Calculated properties

BiNbO4 (Cmc21) (+1% biaxial strain in the (001) plane) was studied in r2SCAN+D3(BJ), where its theoretical bandgap energy equals 2.70 eV. Experiment gives unstrained BiNbO4 (Pnna) a band gap of 3.08 eV (powder, diffuse reflectance).
Within HSE06+D3(BJ), rhombohedral GaTe (R-3m, rhombohedral) (uniaxial [11-20] strain of -0.75%) is found to have a cell volume per atom of 28.7 Å3/atom. Experimentally, unstrained GaTe (C2/m) has a volume of 29.94 Å³/atom (diffraction).
trigonal RbSrBiBr6 (P312, trigonal) was studied in optPBE-vdW, where its compression modulus equals 13 GPa.
Within hybrid DFT (HSE06), cubic CaMnCr4Se8 (F-43m, cubic) (uniaxial [111] strain of -1%) is found to have a largest local spin magnetic moment μ_spin of 4.550 Bohr magnetons, an E_strain of 0.512 meV per atom and an applied uniaxial stress (σ > 0 for tension) of -0.704 GPa.
Within MACE-MPA-0 (machine-learned potential), tetragonal FeCu4S4 (I-42m, tetragonal) (uniaxial ε_[001] = +3%, ε⊥ = 0) is found to have a min. optical phonon freq. at Γ (imag. as negative) of 86.06 1/cm.
orthorhombic ordered Sc0.25Ga0.25Al0.5N (Cmmm, orthorhombic) (-1% (100) biaxial strain) was studied in DFT (r2SCAN), where its cell volume per atom equals 9.3 Å3/atom.
tetragonal ordered Cd0.4Zn0.6S0.8Se0.2 (I-4m2, tetragonal) was studied in vdW-DF2, where its heat of formation equals -0.83 eV per atom.
Zr2CO (R-3m) was studied in DFT (PBEsol), where its elastic-constant Debye temperature TD equals 593.4 K.
Within DFT (r2SCAN), Ta2Mo5 (I4/mmm) is found to have a cell volume per atom of 16.2 Å3/atom.
Within PET-OMAD-S (machine-learned potential), rock-salt KBr is found to have a vL (polycrystal) of 3.001 km/s, a polycrystalline shear wave velocity of 1.670 km/s and an elastic-constant Debye temperature TD of 169.1 K. Experimentally, it has a longitudinal speed of sound of 3.051 km/s (rock salt, single crystal, 300 K, Hill average of single-crystal constants, ultrasonic pulse), a transverse speed of sound of 1.695 km/s (isotropic speed) and a Debye temperature of 173 K (0 K).
Within revTPSS, cubic ordered ScSe0.75S0.25 (Pm-3m, cubic) is found to have a cell volume per atom of 19.6 Å3/atom.
RhSi2 (Fm-3m) was studied in DFT (PBEsol), where its elastic stiffness constant C44 equals 31.43 GPa, its νH equals 0.444, its vL (polycrystal) equals 5.820 km/s, its polycrystalline shear wave velocity equals 1.848 km/s and its elastic-constant Debye temperature TD equals 254.5 K.
Within optB86b-vdW, orthorhombic ordered Mg0.4Cd0.4Zn0.2S (Imm2, orthorhombic) (remark: doubtful: it includes the strain energy of another functional's geometry) is found to have a heat of formation of -1.08 eV per atom.
L12 TaIr3 (external pressure of 4 GPa) was studied in hybrid DFT (HSE06), where its N(E) within ~0.2 eV of EF equals 0.212 states/eV per atom and its Fermi velocity averaged over the Fermi surface equals 8.588 10⁵ m/s.
WMoPt2 (I4/mmm) (on the lattice of WMoRh2) was studied in DFT (PBEsol), where its basal-plane ρe-ph at 300 K equals 26.82 μΩ cm, its ρph(300 K) along c equals 23.26 μΩ cm, its electron-phonon coupling constant λ equals 0.623 and its electron mean free path λ (300 K) equals 4.031 nm.
Within AM05, BaLaNO (R3m) (+1.5% biaxial strain in the (10-10) plane, other dimensions held) is found to have a theoretical lowest direct bandgap of 0.958 eV.
Within DFT (PBEsol), tetragonal CuAuCdGeTe4 (I-4, tetragonal) is found to have a compression modulus of 53 GPa.
TaAgCu4 (F-43m) was studied in vdW-DF, where its heat of formation equals 0.15 eV per atom.
monoclinic SrH2PbO2Br2 (Cm, monoclinic) was studied in HSE06+BSE, where its binding energy of the lowest zero-momentum exciton equals 0.576 eV, its lowest optically allowed excitonic transition energy equals 3.677 eV and its refractive index at 589 nm including excitonic effects equals 2.232.
Within vdW-DF, tetragonal MnRuAl (P4/nmm, tetragonal) is found to have a N(E) within ~0.2 eV of EF of 1.071 states/eV per atom.
Within DFT (r2SCAN), tetragonal CoPtSi4 (P4/mmm, tetragonal) (external pressure of 9 GPa) is found to have a lattice parameter along the a axis of 3.748 Å, a c-axis lattice parameter of 5.747 Å, a crystallographic density Dx of 7.537 g/cc, an average nearest-neighbor distance of 2.307 Å, a shortest Pt–neighbor distance in the first coordination shell of 2.450 Å and a maximum first-shell Pt–neighbour separation r_max of 2.450 Å.
triclinic ordered Zn0.25Cd0.75S0.25Se0.5Te0.25 (P1, triclinic) was studied in PET-OMat-S (machine-learned potential), where its polycrystalline shear wave velocity equals 1.837 km/s and its elastic-constant Debye temperature TD equals 200.3 K.
Within DFT (PBEsol), tetragonal Sr2FeO2F2 (I4/mmm, tetragonal) is found to have a cell volume per atom of 14.1 Å3/atom.
hexagonal close-packed Ru (uniaxial ε_[1-100] = +2%, ε⊥ = 0) was studied in GFN1-xTB (tight binding) (remark: without LO-TO splitting), where its highest phonon wavenumber at q = 0 (without LO–TO splitting) equals 187 1/cm.